Calculated properties

MACE-MPA-0 (machine-learned potential) gives Ti$_4$CoNi$_3$Si$_4$ (Pm) ((001) plane strained biaxially by -1%) a cell volume per atom of 13.1 Å3/atom.
SevenNet-0 (machine-learned potential) gives K3Cu3As2 (R-3m) (+1.5% biaxial strain in the (0001) plane) a cell volume per atom of 25.6 Å3/atom.
vdW-DF-C09 predicts that ZrWMo (Imma) ((001) plane strained biaxially by +0.5%) has a cell volume per atom of 18.2 Å3/atom.
PET-MAD-S 1.6 (machine-learned potential) predicts that Zr$_3$O (R32) has a cell volume per atom of 18.0 Å3/atom. Experimentally, Zr3O (R-3c) has a volume of 17.83 Å³/atom (diffraction).